Simulation summary

PBEsol predicts that PbK2Sb2 in No. 72 has a volume of 40.7 Å³/atom.
r²SCAN predicts that Al5Ti in No. 182 has a density of states within about 0.4 eV of the Fermi level of 0.490 states/eV per atom, a spin polarisation near the Fermi level of -20.06 % and a largest spin moment on one atom of 0.966 μB.
LDA predicts that α-sodium disulfide has a volume of 21.0 Å³/atom. As measured, NaS (R-3m) has a volume of 26.23 Å³/atom (diffraction).
PET-OMAD-S (machine-learned potential) gives GaGeSb in R-3m (remark: metallic, and in good metals electrons carry most of the heat; the lattice part leaves out scattering by electrons, so may be too high) a lowest optical phonon at the zone centre (negative if imaginary) of 34.02 cm⁻¹, a mean lattice thermal conductivity at 300 K of 12.62 W/(m K), a lattice thermal conductivity across the c axis at 300 K of 12.72 W/(m K), a lattice thermal conductivity along the c axis at 300 K of 12.41 W/(m K) and a mean lattice thermal conductivity at 300 K with a single isotope of each element of 12.94 W/(m K).
r²SCAN+D3(BJ) predicts that AlGaInYSb4 in No. 6 has a lowest optical phonon at the zone centre (negative if imaginary) of 17.94 cm⁻¹.
M06-SX predicts that Ag5BiF8 in C2/m (on the lattice of Ag5InF8) has a calculated smallest direct gap of 3.588 eV.
r²SCAN predicts that Mg6SiO8 in No. 225 (remark: without LO-TO splitting) has a top optical phonon of 664 cm-1.
OFR2 gives MoHf2 in No. 139 (remark: doubtful: it includes the strain energy of another functional's geometry) an energy of formation of 0.00 eV/atom.